DFT results

Task: estimate the r²SCAN+D3(BJ) result for Te substituting for Se (site 4 of 7) in HfSn3SSe7 in #156 (site fraction 1/21).
Answer: substitution energy 0.62 eV

Task: estimate the r2SCAN result for Hf substituting for Zr in Zr3Ti3Sn2Si in P-62m (1 in 9).
Answer: lattice constant a 7.277 Å, lattice constant c 3.880 Å, mean distance from the doped site to its 11 nearest neighbours 3.088 Å and change in volume per atom -0.283 %

Task: estimate the r²SCAN+rVV10 result for Fe substituting for Cu in ZrCuGa in #62 (site fraction 1/8).
Answer: substitution energy 0.71 eV

Q: What does HSE06 give for Au2CuSn3 in #63?
A: The density of states within about 0.4 eV of the Fermi level is 0.319 states/eV per atom.

Q: What does HISS give for a sheet of Ta2W2O11 in R-3m (2 layers)?
A: The calculated smallest direct gap is 5.156 eV.

Q: What does PBEsol give for SrInN in P4/nmm?
A: The lowest optical phonon at the zone centre (negative if imaginary) is 86.73 cm⁻¹.

Q: What does r2SCAN give for Mo substituting for Ta (site 1 of 2) in TiTa2NbC4 in #99 (site fraction 1/8)?
A: The lattice constant a is 3.138 Å, the lattice constant c is 8.842 Å, the mean distance from the doped site to its 6 nearest neighbours is 2.224 Å and the change in volume per atom is -0.472 %.

Task: estimate the CHGNet 0.3.0 (machine-learned potential) result for the (010) surface of ScGaN2 in #8 (5.1 Å thick).
Answer: surface energy 0.90 J/m2

Task: estimate the HSE06 result for the (0001) surface of hexagonal LaBr3 (6.7 Å thick).
Answer: calculated band gap 4.36 eV
Measurements on bulk LaBr3 (P63/m) find a band gap of 5.9 eV.

Q: What does HSE06 give for a neutral vacancy on the As sublattice (site 2 of 2) in Ca8As5S in #82 (28 atoms per supercell)?
A: The density of states within about 0.4 eV of the Fermi level is 0.100 states/eV per atom.

Task: estimate the PBEsol result for the (11-20) surface of KN3 in #166 (10.3 Å thick).
Answer: electron affinity 0.95 eV

Task: estimate the PBEsol result for a neutral vacancy on the Ir sublattice (site 1 of 2) in Ti3Nb3Ir2 in #25 (vs. pure elements, 32 atoms/cell).
Answer: formation energy 5.23 eV

Q: What does r2SCAN give for Ti substituting for Zr in ZrAu2Al in #225 (site fraction 1/8)?
A: The substitution energy is 0.43 eV.

Q: What does r2SCAN give for Ti4CoAg in #123?
A: The lattice constant a is 2.967 Å and the lattice constant c is 10.74 Å.

Task: estimate the r²SCAN+rVV10 result for Sc substituting for Po in PoSbBr in #156 (site fraction 1/9).
Answer: net spin moment of the cell 1 μB and largest spin moment on one atom 0.096 μB

Task: estimate the PBEsol result for the (100) surface of Cu7GaSi2 in #139 (7.9 Å thick).
Answer: work function 4.70 eV

Task: estimate the r2SCAN result for a (101) thin film of Fe8N (thickness ≈ 8 Å).
Answer: work function 4.76 eV

Q: What does PBEsol give for a neutral Fe-on-Al antisite in Ti2FeIr2PdAl2 in P-4m2 (32-atom cell)?
A: The density of states within about 0.4 eV of the Fermi level is 0.548 states/eV per atom, the spin polarisation near the Fermi level is 1.33 %, the net spin moment of the cell is 4.925 μB and the largest spin moment on one atom is 2.753 μB.

Q: What does MS0 give for La2Y2Hf3 in Amm2?
A: The volume is 27.9 Å³/atom.

Q: What does r2SCAN give for K3Rb5Pd4S4Se4 in P1?
A: The density is 4.316 g/cm³, the mean distance to the nearest neighbour is 2.791 Å, the lattice constant a is 8.298 Å, the lattice constant b is 8.304 Å, the lattice constant c is 8.337 Å and the mean distance from Rb to its 11 nearest neighbours is 3.536 Å.

Q: What does r2SCAN give for the (100) surface of Pd8Ag in #139 (8.3 Å thick)?
A: The surface energy is 1.79 J/m2.

Task: estimate the r2SCAN result for the (001) surface of Ni3Sn in Pmmn (4.5 Å film).
Answer: mean distance to the nearest neighbour 2.461 Å, distance between the film's outermost nuclei 3.027 Å and shortest distance between two atoms 2.409 Å

Task: estimate the optPBE-vdW result for Co2NiAl in #160.
Answer: density of states within about 0.4 eV of the Fermi level 1.069 states/eV per atom, spin polarisation near the Fermi level -39.64 % and largest spin moment on one atom 1.607 μB

Q: What does HSE06 give for Ca3Zn2Ge4 in #12?
A: The density of states within about 0.2 eV of the Fermi level is 0.152 states/eV per atom.

Q: What does PBEsol give for CaLaIrCu in #38?
A: The density of states within about 0.2 eV of the Fermi level is 0.571 states/eV per atom, the mean Fermi velocity is 4.030 10⁵ m/s, the shear modulus (Hill average) is 29.09 GPa, the Young's modulus (Hill average) is 76.18 GPa, the Poisson's ratio (Hill average) is 0.309 and the longitudinal speed of sound in a polycrystal is 3.640 km/s.

Q: What does r2SCAN give for CsSrBiBr6 in #149?
A: The volume is 45.2 Å³/atom.

Q: What does PET-MAD-S 1.6 (machine-learned potential) give for Sb substituting for Sn (9-fold site) in LaRh6Sn4 in #187 (site fraction 1/12)?
A: The substitution energy is -0.37 eV.

Task: estimate the mBEEF result for the (001) surface of LaPdIn2 in Cmcm (7.5 Å film) (remark: doubtful: it includes the strain energy of another functional's geometry).
Answer: surface energy 1.05 J/m2

Task: estimate the PBEsol result for ZrRhCuSi2 in #119.
Answer: elastic constant C33 302.6 GPa, elastic constant C44 87.26 GPa, Poisson's ratio (Hill average) 0.316, longitudinal speed of sound in a polycrystal 6.279 km/s, transverse speed of sound in a polycrystal 3.257 km/s and elastic Debye temperature 445.1 K

Q: What does PBEsol give for the (10-10) surface of PdNi3 in R-3m (5.9 Å film)?
A: The surface energy is 2.22 J/m2.

Task: estimate the AM05 result for the (100) surface of BiSb3Te6 in #44 (8.7 Å thick).
Answer: calculated band gap 0.00 eV
In experiments on bulk BiSb3Te6 (alloy, R-3m), the band gap is 0.17 eV (FTIR absorption edge).

Q: What does HSEsol give for Al substituting for Zn in MnZnTi2O6 in #146 (site fraction 1/4) (remark: doubtful: the run may have ended in a false, metastable or unconverged electronic or spin state)?
A: The net spin moment of the cell is 19 μB.